Computed values

HSE gives Au5Ag (Cmmm) (+1% uniaxial strain along [010], other dimensions held) a computed band gap of 0.00 eV. GGA-PBEsol predicts that As5GaIn6P2 (R3m) has an elastic constant C44 of 25.58 GPa, a Poisson's ratio (Hill average) of 0.292, a Vickers hardness (empirical estimate) of 4.338 GPa, a longitudinal speed of sound in a polycrystal of 4.284 km/s, a transverse speed of sound in a polycrystal of 2.322 km/s and an elastic Debye temperature of 258.4 K. r2SCAN0 predicts that Al2In3P3Sb2 (R3m) has a computed smallest direct gap of 1.016 eV. DFT-LDA gives Ge4NiPt3Ti4 (P-43m) a formation energy of -0.86 eV per atom. r²SCAN gives ordered Ge0.3Si0.7 (R3m) (biaxial ε_∥ = +0.75%, (0001) plane) (remark: without LO-TO splitting) a highest zone-center phonon frequency of 498 cm⁻¹. Measurements on Ge0.3Si0.7 (alloy, Fd-3m) find a highest zone-centre phonon of 499 cm⁻¹ (film, Raman). HSE predicts that Al3NiRu2 (P-3m1) (ε_biax = +4.5% in the (0001) plane, all other strains zero) has a lowest optical phonon at the zone centre (negative if imaginary) of 163.6 cm⁻¹. DFT-LDA predicts that Ta3W5 (P4/mmm) (remark: doubtful: it includes the strain energy of another functional's geometry) has a formation energy of -0.10 eV per atom. HSE predicts that Fe2NNiZn (P4/mmm) has a computed band gap of 0.00 eV. r²SCAN gives Ga2TaTi4V (I4/mmm) (biaxial ε_∥ = +1%, (001) plane) a lowest optical phonon at the zone centre (negative if imaginary) of 85.25 cm⁻¹. GGA-PBEsol predicts that Cu2Se4SiZn (I-42m) has a formation energy of -0.38 eV per atom. r²SCAN gives ordered Hf0.25Ti0.75N (Pmmm) an electron-phonon coupling constant λ of 0.777 and an electrons' mean free path at 300 K of 3.421 nm. GGA-PBEsol gives ordered Si0.5Sn0.5 (Pmma) (biaxial ε_∥ = +1.2%, (001) plane) a volume of 26.9 Å³ per atom. PET-MAD-S 1.6 (machine-learned potential) predicts that Al4N3Sb (Pmm2) has a volume of 13.3 Å³ per atom. HISS gives Ag4SnBi (F-43m) a density of states within about 0.2 eV of the Fermi level of 0.414 states/eV per atom. HSE predicts that Mg2AgAlSe4 (I-42m) has a bulk modulus of 53 GPa. TASK predicts that GeIn2MgO6 (R3) has a mean electron effective mass of 0.30 electron masses. HSE gives AlB2N3 (P-4m2) (+0.5% biaxial strain in the (001) plane) a lattice constant a of 2.713 Å, a lattice constant c of 11.81 Å, a density of 3.464 g/cm³, a mean distance to the nearest neighbour of 1.661 Å, a shortest distance from Al to its first shell of neighbours of 1.811 Å and a longest distance from Al to its first shell of neighbours of 1.821 Å. HSE predicts that MoAs (P-6m2) (-3% uniaxial strain along [0001]) has a computed band gap of 0.00 eV. GGA-PBEsol predicts that CoF6Pt (R-3) (biaxial ε_∥ = -0.8%, (10-10) plane) has a volume of 12.3 Å³ per atom. When unstrained CoF6Pt (R-3) is measured, the volume is 12.46 Å³/atom (diffraction). HSE gives Co3Pt (Pm-3m) an elastic constant C44 of 127.6 GPa, a largest spin moment on one atom of 2.237 μB, a Poisson's ratio (Hill average) of 0.189, a longitudinal speed of sound in a polycrystal of 4.253 km/s, a transverse speed of sound in a polycrystal of 2.635 km/s and an elastic Debye temperature of 370.5 K. PET-OMat-S+D3(BJ) (machine-learned potential) gives Cd2S2Te3Zn3 (R3m) (biaxial ε_∥ = +2.4%, (0001) plane) an energy relative to the unstrained cell of 8.884 meV/atom and a mean in-plane stress, positive in tension of 2.108 GPa. HSE gives CdO3Pb (R-3) a computed band gap of 1.26 eV. GGA-PBEsol predicts that MoTa2Ti (Fm-3m) has an elastic Debye temperature of 290.9 K. GAM predicts that Ba6Ca3MgSr2 (Imm2) (uniaxial strain ∥ [100]: +1.5%) has a lowest optical phonon at the zone centre (negative if imaginary) of 20.30 cm⁻¹. r²SCAN predicts that AgAuGa4In2La2 (C2) has a lowest optical phonon at the zone centre (negative if imaginary) of 44.89 cm⁻¹. vdW-DF-cx predicts that SiTe2 (Ibam) (biaxial ε_∥ = -1.5%, (001) plane) has a lowest optical phonon at the zone centre (negative if imaginary) of 59.83 cm⁻¹. GGA-PBEsol gives ceria (CeO2) (biaxial ε_∥ = -4.5%, (110) plane) an energy relative to the unstrained cell of 53.65 meV/atom and a mean in-plane stress, positive in tension of -15.14 GPa. r²SCAN gives Cu2HfPt (P4/mmm) a lowest optical phonon at the zone centre (negative if imaginary) of 82.78 cm⁻¹. HLE17 predicts that AlCu2InSe3Te (P1) has a hole mass (harmonic mean over directions) of 0.388 m_e. GAM gives Ga4InP3Sb2 (Cm) a volume of 25.8 Å³ per atom. HSE06+D3(BJ) gives AlInS6Si2 (Cm) (remark: doubtful: the cell and its end members may not have kept one structure) an energy of mixing from InSiS3 and AlSiS3 in the C2/m structure of -7.592 meV/atom. HISS gives Ag2PbS4Sr (I-42m) (uniaxial strain ∥ [100]: +1.5%) (remark: doubtful: the cells may differ in a second way, such as a distortion that only some of them made, so their differences needn't come from the stated change) a volume of 23.7 Å³ per atom.